Within r²SCAN, cubic TiS2 (space group Fd-3m) is found to have a formation energy from the elements of -1.5 eV/atom. In the lab, TiS2 (A (low-temperature solid), P-3m1) shows a formation enthalpy of -407.1 kJ/mol (298 K).

Within r²SCAN, half-Heusler ScNiSb (space group F-43m) is found to have a calculated E_gap of 0.4 eV. Measurements on ScNiSb (F-43m) find a band gap of 0.38 eV (Arrhenius fit of resistivity).

Within r²SCAN, the (010) surface of HfGe2 (space group Cmcm) is found to have a surface energy of 1.3 J m⁻².

Within r²SCAN, CdTe is found to have a high-frequency dielectric constant ε∞ (r2SCAN) of 7.49. In the lab, it shows an electronic permittivity of 7.2 (optical dielectric constant).

Within r²SCAN, CuCd2AlS4 (space group I-4) is found to have a bulk elastic modulus of 72 GPa.

Within r²SCAN, stannite Ag2CdSnS4 is found to have a calculated density of 4.86 g/cc, a signed distance to the hull of all other phases (positive above) of 8 meV/atom and an E_coh of 3.19 eV/atom. In experiments on Ag2CdSnS4 (orthorhombic, Cmc21), the density is 4.9521 g/cm³ (X-ray density).

the TiNbMo(011) surface (space group Fmm2) was studied in r²SCAN, where its surface energy equals 2.4 J m⁻².

Within r2SCAN+rVV10, with faces that a learned potential relaxed and DFT didn't, Mn2NbS6 (space group C2/m) is found to have a formation energy of a 5 nm nanoparticle from MLIP-relaxed slabs (no DFT relaxation) of -0.832 eV/atom.

Within r2SCAN+rVV10, Pd2Te3 (space group R-3m) is found to have a net spin moment of 0.0 μ_B/atom.

Ba12Sr3CaTi16O48 (space group I4mm) was studied in r2SCANh, where its volume per atom equals 13 Å³/atom.

hexagonal Ta2N (space group P-31m) was studied in GGA-PBEsol, where its calculated density equals 15.89 g/cc, its signed distance to the hull of all other phases (positive above) equals -145 meV/atom and its DOS at the Fermi level equals 0.32 per eV per atom. Measurements on Ta2N (hexagonal) find a density of 15.81 g/cm³.

Ba2HfO4 (space group I4/mmm) was studied in G0W0 with the Bethe-Salpeter equation (from r2SCAN), where its G0W0-BSE energy of the first direct exciton equals 5.17 eV and its calculated exciton binding energy included in the optical gap equals 0.36 eV.

Within r2SCAN+D4, As4Se3 (space group R-3m) is found to have a volume per atom of 23 Å³/atom.

Within r²SCAN, As_i in Co2AlSi2 (space group P-3m1) (remark: with one Al atom pushed out of its site, with the framework broken) is found to have a single-atom arsenic binding energy in the host of -2.26 eV.

The (001) surface of CaBi2Se2F4 (space group I4/mmm) was studied in r²SCAN, where its ionization potential (IP) equals 6.5 eV.

Within r²SCAN, Ir7Zn (space group Fm-3m) is found to have a net spin moment of 0.0 μ_B/atom.

Neutral Vac_O in Ga2VO4 (space group Imma) was studied in r²SCAN, where its total magnetic moment difference (cell with one vacancy minus perfect cell) equals 0.00 Bohr magnetons.

Within GGA-PBEsol, half-Heusler NiZnSb is found to have a bulk elastic modulus of 113 GPa.

the Ba3Ga4O9(100) surface (space group P-1) was studied in r²SCAN, where its ionization potential (IP) equals 4.8 eV.

Within r2SCAN+rVV10, against HSE06's band edges, H_i in As4S3 (space group Pnma) (remark: relaxed again to a volume 9% larger than its try's) is found to have a deepest defect energy level (above the VBM or below the CBM, whichever is closer) of 1.32 eV, a depth of the donor charge transition level from the CBM of 1.32 eV, an acceptor level above the VBM of 1.47 eV and an E_f(H_i⁺, EF = E_VBM) of 0.32 eV.

NaBaScSi2O7 (space group P21/m) was studied in r2SCAN+rVV10, where its calculated density equals 3.91 g/cc, its signed distance to the hull of all other phases (positive above) equals -3 meV/atom and its E_coh equals 6.34 eV/atom.

Within HSE, CuMg2AlS4 (space group I-42m) is found to have a volume per atom of 21 Å³/atom.

Sr16Y7Bi8SnO48 (space group P-1) was studied in r2SCANh, where its calculated E_gap equals 0.0 eV.

Within r²SCAN, TaW3 (space group Immm) is found to have a ΔE_H2O* (r2SCAN) of -0.85 eV, a ΔE_NH3* (r2SCAN) of -1.20 eV and a r²SCAN relative adsorption energy ΔΔE_ads(H2O − NH3) of 0.346 eV.